Calculated properties

| formula | space group | case | theory | remark | result | experiment |
|---|---|---|---|---|---|---|
| PdCu | Pm-3m, cubic | - | PBEsol | - | lattice constant a 2.961 Å | a = 2.988 Å |
| Li-doped zincblende Zn0.67Mg0.33O (8.33% cation substitution) with charge-compensating vacancies on 4.17% of the O sites | - | 0 GPa, Zn28Mg16Li4O46 quasirandom supercell, single configuration | LDA | not checked against measurements | lattice constant a 4.504 Å | - |
| h-BN-like ZnO with 8.33% Ca substitution on the cation sublattice, layers constrained to be planar | - | +3% biaxial strain relative to the wurtzite phase's (0001) plane, one Zn44Ca4O48 SQS cell | PBEsol | not checked against measurements | lattice constant a 3.370 Å; lattice constant c 4.668 Å | - |
| polar orthorhombic (Pca21) HfO2 with Sc on 9.38% of the cation sites and V on 9.38% of the cation sites | - | 0 GPa, Hf26Sc3V3O64 quasirandom supercell, single configuration | HSE06 | not checked against measurements | lattice constant a 5.286 Å; lattice constant b 5.002 Å; lattice constant c 5.053 Å | - |
| magnesium and zirconium co-doped AlN, hexagonal BN-like polymorph with planarity enforced, 8.33% and 8.33% of cation sites respectively | - | +2% biaxial strain relative to the wurtzite phase's (0001) plane, one Al40Mg4Zr4N48 SQS cell | PBEsol | not checked against measurements | lattice constant a 3.246 Å; lattice constant c 4.381 Å | - |
| lithium and gallium co-doped ZnO, hexagonal BN-like polymorph with planarity enforced, 25% and 25% of cation sites respectively | - | 0 GPa, Zn24Li12Ga12O48 quasirandom supercell, single configuration | LDA | not checked against measurements | lattice constant a 3.361 Å; lattice constant c 4.280 Å | - |
| Co2MoB4 | Immm, orthorhombic | - | r²SCAN | - | lattice constant a 3.0121 Å; lattice constant b 3.0446 Å; lattice constant c 12.3658 Å | a = 3.018, b = 3.079, c = 12.57 Å (diffraction, on the paper's own axes) |
| 1 Hf_Mg + 1 V_Mg in 16-formula-unit rock-salt MgO | - | lowest-energy configuration found, zero stress, space group I4/mmm, pseudocubic axes with a ≤ b ≤ c | r2SCAN+rVV10 | not checked against measurements | lattice constant a 4.212 Å; lattice constant b 4.212 Å; lattice constant c 4.250 Å; volume per formula unit 18.85 Å³ | - |
| tantalum disilicide | P6222, hexagonal | in the C40 form | r²SCAN | - | lattice constant a 4.777 Å; lattice constant c 6.555 Å | a = 4.781 Å (hexagonal) |
| polar o-Hf0.75Zr0.25O2 with 12.5% of the cations replaced by Sc and 3.12% of the O sites left vacant as compensation | - | 0 GPa, Hf21Zr7Sc4O62 quasirandom supercell, single configuration | r²SCAN | not checked against measurements | lattice constant a 5.226 Å; lattice constant b 5.045 Å; lattice constant c 5.088 Å | - |
| Ca5Zr4O13 (Ruddlesden-Popper) | - | Cmc21, zero stress, ideal RP cell axes, a ≤ b | LDA | this method missed its lab check | lattice constant a 3.973 Å; lattice constant b 3.973 Å; lattice constant c 35.284 Å; volume per formula unit 278.29 Å³ | - |
| layered hexagonal (held flat) ZnO with Li on 8.33% of the cation sites and compensating vacancies on 4.17% of the O sites | - | stress-free, one quasi-random Zn44Li4O46 cell | PBEsol | not checked against measurements | lattice constant a 3.423 Å; lattice constant c 4.419 Å | - |